First-principles data

1. rock salt tantalum(IV) carbide (Fm3̄m), Ru_Ta, 1 in 16: r2SCAN unit-cell parameter a 4.455 Å, avg. dopant–NN distance (6 neighbors) 2.234 Å, ΔV_atom/V_atom -0.457 %
2. HfTl₂Br₂I₄ (C2/m): HSE06 unit-cell parameter a 13.55 Å, b lattice parameter 8.188 Å, unit-cell parameter c 8.151 Å, mass per unit volume 5.730 g/cm3, mean nearest-neighbour distance 2.914 Å, ∠(a, c) of the conventional cell 126.5 °
3. Rh₄Cr₃ (C2/m): PBEsol unit-cell parameter a 8.324 Å, b lattice parameter 3.655 Å, unit-cell parameter c 5.870 Å, ∠(a, c) of the conventional cell 97.71 °
4. TiHfC₂ (R3m), Mn_Ti (site 1 of 4), 25% Mn: r2SCAN unit-cell parameter a 3.179 Å, unit-cell parameter c 61.14 Å, avg. dopant–NN distance (6 neighbors) 2.136 Å, ΔV_atom/V_atom -1.646 %
5. melanothallite (Cu₂OCl₂): r2SCAN unit-cell parameter a 7.550 Å, b lattice parameter 9.610 Å, unit-cell parameter c 9.799 Å; vs measured: a = 7.462, b = 9.603, c = 9.699 Å (diffraction, on the paper's own axes)
6. Pd₂HfMg (Fm3̄m): r2SCAN unit-cell parameter a 6.475 Å
7. BaYAgS2Se (Cmcm): r2SCAN unit-cell parameter a 4.155 Å, b lattice parameter 14.00 Å, unit-cell parameter c 10.62 Å
8. MgSc2Zr (P4/mmm): r2SCAN unit-cell parameter a 3.283 Å, unit-cell parameter c 8.837 Å